Calculated properties

Compound & Space group & Method & Remark & Result & expt. \\
\hline
Rb2AuBi & P6_3/mmc, No. 194 & r²SCAN+rVV10 & - & mean atomic volume 35.9 Å³ per atom & - \\
calcite-type AlBO3 & - & GGA-PBE & - & calculated density 3.49 g/cm^3; E_coh per atom 6.49 eV per atom & - \\
Ba2Fe2O5 & Ama2, No. 40 & r²SCAN+U & - & net spin moment 0.00 Bohr magnetons per atom & - \\
AgOsO3 & C2/m, No. 12 & r²SCAN & - & maximum local magnetic moment 1.14 μ_B; magnetization 0.00 T & - \\
LiMnTcBr6 & P312, No. 149 & r²SCAN+U+rVV10 & - & mean atomic volume 25.8 Å³ per atom & - \\
RbLuHfO4 & P2/c, No. 13 & HSE & - & mean atomic volume 18.4 Å³ per atom & - \\
SrAlSiH & P3m1, No. 156 & evGW0 & - & calculated energy band gap 1.25 eV & band gap 0.63 eV (powder, optical absorption) \\
Cs3NiO2(O2)2 & Imma, No. 74 & r²SCAN+U & - & maximum local magnetic moment 0.79 μ_B; magnetization 0.15 T; energy change from FM to the most stable non-FM ordering 5 meV per magnetic atom & - \\
LaAc2MnO & P4/mmm, No. 123 & r²SCAN & the magnetic order is undecided & net spin moment 0.78 Bohr magnetons per atom & - \\
Li2SiP2 & Cc & DD-r²SCANH & - & DD-r2SCANH minimum direct gap minus fundamental gap 0.00 eV & - \\
Fr2PbF4 & Fd-3m, No. 227 & r²SCAN & - & calculated density 6.02 g/cm^3; decomposition energy (negative if stable) 111 meV/atom & - \\
SrBeSi & P6_3/mmc, No. 194 & GGA-PBE & - & ΔEf -0.27 eV per atom & - \\
CaZnO2 & R-3m, No. 166 & r²SCAN & - & calculated density 4.95 g/cm^3; decomposition energy (negative if stable) 100 meV/atom & - \\
LiBO2 & Pna21 & r²SCAN & - & B0 41 GPa & - \\
FeBe4Al & F-43m, No. 216 & GGA-PBE & - & mean atomic volume 9.0 Å³ per atom & - \\
LiMnH3 & R3c, No. 161 & r²SCAN & - & calculated energy band gap 1.78 eV & - \\
LiNiMn2F7 & P-1 & r²SCAN+U & - & mean atomic volume 11.6 Å³ per atom & - \\
YCuS2 & P21/c & GGA-PBE & - & calculated density 4.80 g/cm^3; decomposition energy (negative if stable) -3 meV/atom; E_coh per atom 4.85 eV per atom & - \\
Ba2CoInO5 & Imma, No. 74 & PET-OMat, harmonic, on a structure that the potential relaxed and DFT didn't & - & wavenumber of the lowest-lying q = 0 optical phonon computed with an ML potential (negative for an unstable mode) 46 cm^-1; ω_max(Γ) (MLIP, no LO-TO splitting) 665 cm^-1; minimum phonon frequency over cell-doubling q-points with a machine-learned interatomic potential (negative values denote imaginary frequencies) 35 cm^-1; most negative phonon frequency (MLIP, 0 if no imaginary modes) 0 cm^-1; maximum phonon frequency (machine-learning potential) 683 cm^-1; average vibrational frequency calculated with a machine-learned force field 247 cm^-1 & - \\
Mn6Pt7Ga2 & I4mm, No. 107 & r²SCAN & - & calculated density 13.24 g/cm^3; decomposition energy (negative if stable) 59 meV/atom; E_coh per atom 5.00 eV per atom; DOS at the Fermi level 0.19 per eV per atom & - \\
MnFeF5 & C2/m, No. 12 & r²SCAN+U & - & net spin moment 0.00 Bohr magnetons per atom & - \\
CdUF6 & P2_1/m, No. 11 & r²SCAN & - & maximum local magnetic moment 1.66 μ_B; magnetization 0.00 T; energy change from FM to the most stable non-FM ordering -1 meV per magnetic atom & - \\
(H3O)Cl3 & R3m & r²SCAN+D4 & - & ΔEf -0.69 eV per atom & - \\
YMgAu2 & Fm-3m, No. 225 & GGA-PBE & - & net spin moment 0.00 Bohr magnetons per atom & - \\
CaVSi2O6 & C2/c, No. 15 & r²SCAN & - & maximum local magnetic moment 2.19 μ_B; magnetization 0.00 T; energy change from FM to the most stable non-FM ordering -94 meV per magnetic atom & - \\
CsLi2YO3 & P63mc & r²SCAN & - & calculated density 4.62 g/cm^3; decomposition energy (negative if stable) 115 meV/atom; E_coh per atom 4.74 eV per atom & - \\
RbPt4Tl & Cmmm, No. 65 & DFT-LDA & - & ΔEf 0.02 eV per atom & - \\
CaCl2F8 & P4/mcc & r²SCAN & - & ΔEf -1.60 eV per atom & - \\
monoclinic MoO2 & - & HSE & - & calculated energy band gap 0.00 eV & - \\
K2TiS3 & Cmcm, No. 63 & HSEsol & - & calculated energy band gap 2.02 eV & - \\
NaNi2SbO6 & R3 & GGA-PBE & - & net spin moment 0.00 Bohr magnetons per atom & - \\
RbAgCl3 & I4/mmm & HSEsol & - & ΔEf -1.13 eV per atom & - \\